Simulation summary

Compound & Symmetry & System & Method & Remark & Result & experiment \\
\hline
wurtzite HgSe & - & - & DFT-PBE & doubtful & C$_{44}$ 10.95 GPa; isotropic Poisson ratio (VRH) 0.366; longitudinal wave velocity of the polycrystalline aggregate 2.796 km/s; speed of sound (shear waves, polycrystal) 1.284 km/s; θ$_D$^el 137.3 K & HgSe (F-43m): Poisson's ratio = 0.361 (isotropic average of measured elastic constants), Debye temperature = 151 K (from elastic constants, 10 MHz pulse-echo elastic constants) \\
Mn$_5$Co$_3$N$_2$ & Pmm2 & - & PET-OMat-S (machine-learned potential) & - & bulk elastic modulus 140 GPa & - \\
Co$_4$B$_3$ & C2/c & - & CHGNet 0.3.0 (machine-learned potential) & - & mean atomic volume 8.3 A^3/atom & - \\
HfPt3Se8 & - & sheet, +2.4% biaxial strain in its plane & DFT-PBEsol & - & mean nearest-neighbor separation 2.529 Å; thickness d from the bottommost to the topmost atom 3.082 Å; shortest Hf–neighbor distance in the first coordination shell 2.675 Å; distance from Hf to its farthest first-shell neighbor 2.681 Å & - \\
Sr2ZrSnO6 & P4/mcc & - & DFT-r2SCAN & - & mean atomic volume 13.6 A^3/atom & - \\
SnO & F-43m & - & optB88-vdW & - & relative total energy (P4/nmm phase taken as zero) 470.6 meV per atom & - \\
Pb2HfTiO6 & P4/mmm & - & DFT-r2SCAN & - & hole conductivity effective mass (directional harmonic mean) 0.467 m_0 & - \\
InGaSSe & R3m & -3% strain applied along the [11$\bar{2}$0] axis & DFT (LDA) & - & electron effective mass m* 0.13 m_0 & - \\
SiGe & P6$_3$/mmc & - & WC & - & mean density of states in a window of roughly ±0.2 eV centred on E$_F$ 0.363 states/eV per atom; average band velocity magnitude at E$_F$ 11.17 10⁵ m/s & - \\
MgZnO$_2$ & R$\bar{3}$m & -3% (0001) biaxial strain & DFT (LDA) & - & calculated direct band gap 3.114 eV & MgZnO2 (alloy, P63mc): band gap = 4.5 eV (film) \\
CSi$_2$ & P3m1 & - & BLYP & - & mean density of states in a window of roughly ±0.2 eV centred on E$_F$ 0.142 states/eV per atom & - \\
HfTiCu$_2$Ge$_2$ & I4mm & +2.4% (110) biaxial strain & DFT-PBEsol & - & ε$_{zz}$ (z normal to the (110) plane) -0.851 % & - \\
Si$_2$GeO$_6$ & C222 & (010)-plane biaxial strain: +2%, cell clamped out of plane & DFT (LDA) & - & E$_{strain}$ 9.610 meV per atom; average in-plane stress (tensile positive) 5.526 GPa & - \\
Sr$_2$BiTaO$_6$ & Amm2 & - & MACE-MPA-0 (machine-learned potential) & - & enthalpy of formation -2.61 eV/atom & - \\
Ga$_5$AlP$_3$As$_3$ & Pmm2 & +1% strain applied along the [001] axis & DFT-PBE & - & hole conductivity effective mass (directional harmonic mean) 0.172 m_0 & - \\
SrPb$_3$ & Pm$\bar{3}$m & - & DFT-PBEsol & - & mean density of states in a window of roughly ±0.2 eV centred on E$_F$ 0.338 states/eV per atom & - \\
Ti2CN & Pmmn & +1.6% uniaxial strain along [010] & DFT-r2SCAN & - & mean density of states in a window of roughly ±0.2 eV centred on E$_F$ 0.286 states/eV per atom; E$_{strain}$ 3.831 meV per atom; stress along the uniaxial loading direction (positive for tension) 7.899 GPa & - \\
InGaPSb & P3m1 & - & DFT-PBEsol & - & ρ 5.204 g/cm3; mean nearest-neighbor separation 2.548 Å; lattice parameter a 4.195 Å; cell length c 7.061 Å; P-site bond length averaged over the 4 nearest neighbours 2.510 Å & - \\
RuCoNiSi$_6$ & Imm2 & - & PET-OMat-S (machine-learned potential) & without LO-TO splitting & maximum zone-center phonon frequency (no LO-TO splitting) 363 1/cm & - \\
Gd$_2$PtAl$_6$Si$_4$ & R$\bar{3}$m & - & PBE+U & - & total magnetic moment per atom 1.10 μB per atom & - \\
InAlSe3 & R-3c & - & SevenNet-l3i5 (machine-learned potential) & - & enthalpy of formation -0.51 eV/atom & - \\
CrNbO$_4$ & Cmmm & - & MACE-MPA-0 (machine-learned potential) & - & min. optical phonon freq. at Γ (imag. as negative) -82.92 1/cm & - \\
BaS & P6$_3$/mmc & NiAs-type starting geometry & DFT-PBE & - & enthalpy of formation -2.01 eV/atom & BaS (Fm-3m): formation enthalpy = -460 kJ/mol, or -2.384 eV/atom (298 K, tabulated standard enthalpy) \\
WTiO$_4$ & Cmmm & - & DFT-PBEsol & - & lattice parameter a 6.630 Å; unit-cell edge length b 6.860 Å; cell length c 2.840 Å; ρ 7.602 g/cm3; mean nearest-neighbor separation 1.971 Å; shortest W–neighbor distance in the first coordination shell 1.958 Å & - \\